wurtzite GaP by G₀W₀@r²SCAN -> minimum direct G0W0 band gap (r2SCAN starting point) 2.32 eV, Eg,dir − Eg (G0W0 on r2SCAN) 0.00 eV [lab value: GaP (P63mc): band gap = 2.19 eV (nanostructure, film, 10 K, photoluminescence excitation)]
Li7N2Br (space group R-3m, No. 166), start: r²SCAN by G₀W₀@r²SCAN -> minimum direct G0W0 band gap (r2SCAN starting point) 3.03 eV, Eg,dir − Eg (G0W0 on r2SCAN) 0.06 eV
RbKSe (space group Pnma, No. 62), start: r²SCAN by G₀W₀@r²SCAN -> minimum direct G0W0 band gap (r2SCAN starting point) 4.02 eV, Eg,dir − Eg (G0W0 on r2SCAN) 0.00 eV
MgSiF6 (space group R-3), start: r²SCAN by G₀W₀@r²SCAN -> minimum direct G0W0 band gap (r2SCAN starting point) 13.75 eV, Eg,dir − Eg (G0W0 on r2SCAN) 0.00 eV
RuP4H4 (space group C222_1, No. 20), start: r²SCAN by G₀W₀@r²SCAN -> minimum direct G0W0 band gap (r2SCAN starting point) 2.57 eV, Eg,dir − Eg (G0W0 on r2SCAN) 0.11 eV
SiO2N (space group Fdd2, No. 43) by G₀W₀@r²SCAN -> minimum direct G0W0 band gap (r2SCAN starting point) 10.82 eV, Eg,dir − Eg (G0W0 on r2SCAN) 0.00 eV
CsMgCl3 (space group P6_3/mmc, No. 194), start: r²SCAN by G₀W₀@r²SCAN -> minimum direct G0W0 band gap (r2SCAN starting point) 8.58 eV, Eg,dir − Eg (G0W0 on r2SCAN) 0.00 eV [lab value: band gap = 8.5 eV]
LaLuSe3 (space group Cmcm, No. 63) by G₀W₀@r²SCAN -> minimum direct G0W0 band gap (r2SCAN starting point) 2.05 eV, Eg,dir − Eg (G0W0 on r2SCAN) 0.40 eV
Rb2Sn2O3 (space group R-3m, No. 166), start: r²SCAN by G₀W₀@r²SCAN -> minimum direct G0W0 band gap (r2SCAN starting point) 2.41 eV, Eg,dir − Eg (G0W0 on r2SCAN) 0.00 eV
K3As7 (space group R3m, No. 160), start: r²SCAN by G₀W₀@r²SCAN -> minimum direct G0W0 band gap (r2SCAN starting point) 2.12 eV, Eg,dir − Eg (G0W0 on r2SCAN) 0.24 eV
Li2MgSiSe4 (space group I-4, No. 82), start: r²SCAN by G₀W₀@r²SCAN -> minimum direct G0W0 band gap (r2SCAN starting point) 4.84 eV, Eg,dir − Eg (G0W0 on r2SCAN) 0.02 eV
Bi2S11 (space group Pmn2_1, No. 31), start: r²SCAN by G₀W₀@r²SCAN -> minimum direct G0W0 band gap (r2SCAN starting point) 2.69 eV, Eg,dir − Eg (G0W0 on r2SCAN) 0.15 eV
alpha-BeSO4, start: r²SCAN by G₀W₀@r²SCAN -> minimum direct G0W0 band gap (r2SCAN starting point) 11.30 eV, Eg,dir − Eg (G0W0 on r2SCAN) 0.22 eV
Cs4Pb5 (space group I4, No. 79), start: r²SCAN by G₀W₀@r²SCAN -> minimum direct G0W0 band gap (r2SCAN starting point) 1.44 eV, Eg,dir − Eg (G0W0 on r2SCAN) 0.03 eV
Ba3TiO5 (space group I4/mcm) by G₀W₀@r²SCAN -> minimum direct G0W0 band gap (r2SCAN starting point) 4.79 eV, Eg,dir − Eg (G0W0 on r2SCAN) 0.00 eV
wurtzite BeO, start: r²SCAN by G₀W₀@r²SCAN -> minimum direct G0W0 band gap (r2SCAN starting point) 11.18 eV, Eg,dir − Eg (G0W0 on r2SCAN) 0.00 eV [lab value: band gap = 10.6 eV]